Calculated properties

| formula | symmetry | system | theory | remark | result | lab value |
|---|---|---|---|---|---|---|
| AuCu2Zn | I-4m2 | (100) surface, 3.8 Å film | DFT (r2SCAN) | - | density of states within about 0.2 eV of the Fermi level 0.333 states/eV per atom | - |
| cubic CoAsS | No. 198 | - | DFT-PBEsol | - | volume 13.9 Å³ per atom | CoAsS (Pca21): volume = 14.51 Å³/atom (diffraction) |
| WSTe | - | sheet | HISS+SOC | - | ionization potential 5.13 eV | - |
| trigonal Mg3Y2Au4 (10-10) | No. 164 | thickness t = 8.2 Å | hybrid DFT (HSE06) | doubtful: the cells may differ in a second way, such as a distortion that only some of them made, so their differences needn't come from the stated change | work function 3.41 eV | - |
| HfTaNb | P3m1 | neutral Nb-on-Ta antisite, 27-atom cell, from the pure elements | rMS-RPBEl | doubtful: it includes the strain energy of another functional's geometry | formation energy -0.08 eV | - |
| monoclinic GeSi7C2 | No. 8 | - | DFT-PBEsol | - | density of states within about 0.4 eV of the Fermi level 0.120 states/eV per atom | - |
| hexagonal Mg4IrPtIn2 | No. 187 | - | HSE12 | - | calculated band gap 0.00 eV | - |
| tetragonal RbK2NbO4 (100) | No. 121 | thickness t = 14.8 Å | HISS | - | ionization potential 6.68 eV | - |